compound & space group & case & measured & method & remark & result \\
\hline
SnGe4Si & P3m1 & -2.25% biaxial strain in the (11-20) plane, other dimensions held & - & MACE-MPA-0 (machine-learned potential) & - & softest optical mode frequency at q = 0 (negative if unstable) 50.40 cm^-1 \\
Ge1 O8 Pb2 Si1 & Pm & on the lattice of Sn2SiGeO8 & - & DFT (PBEsol) & - & calculated band gap 0.43 eV \\
Mg1 O5 Zr2 & Cmcm & - & - & LAK & - & calculated E$_g$^dir 5.071 eV \\
K1 O1 & P$\bar{6}$2m & - & K1 O1 (Cmce): density 2.4 g/cm³ & DFT (PBEsol) & - & theoretical density 2.577 g cm⁻³; mean distance to the closest neighbouring atom 2.074 Å; length of lattice vector a 6.994 Å; lattice parameter c 5.029 Å; d$_{avg}$ (O site to first-shell neighbours) 1.514 Å \\
Fe1 Ni2 & I4/mmm & - & - & DFT (PBEsol) & doubtful: it includes the strain energy of another functional's geometry & ΔE (vs. Cmmm phase) 16.55 meV/atom \\
Ti2CSn MAX phase & P63/mmc & - & - & DFT (PBE) & doubtful: it includes the strain energy of another functional's geometry & E$_{form}$ -0.75 eV/atom \\
Mn3 O6 V1 & Cmmm & - & - & PBE+U & - & maximum spin magnetic moment on a single atom 4.110 μ_B \\
HfTaSi2O8 & C2/m & - & - & PBE+D3(BJ) & doubtful & length of lattice vector a 14.68 Å \\
Pb2InSbO6 & P4/mmm & - & - & DFT (PBEsol) & doubtful & directionally averaged hole effective mass (harmonic mean) 0.704 m₀ \\
Co4 Ge1 Si3 & P2$_1$ & - & - & DFT (PBEsol) & - & length of lattice vector a 6.272 Å; b-axis lattice constant 4.442 Å; lattice parameter c 6.301 Å; theoretical density 7.428 g cm⁻³; mean distance to the closest neighbouring atom 2.311 Å; lattice angle β of the conventional cell 90.04 ° \\
TiS2 & P-3m1 & -2.4% uniaxial strain along [1-100] & unstrained TiS2 (P-3m1): volume 18.96 Å³/atom (diffraction) & DFT (LDA) & - & mean atomic volume 17.0 Å^3/atom \\
Al3 B2 Ga1 N6 & P3m1 & - & - & DFT (PBE) & - & CBM effective mass 0.40 m₀ \\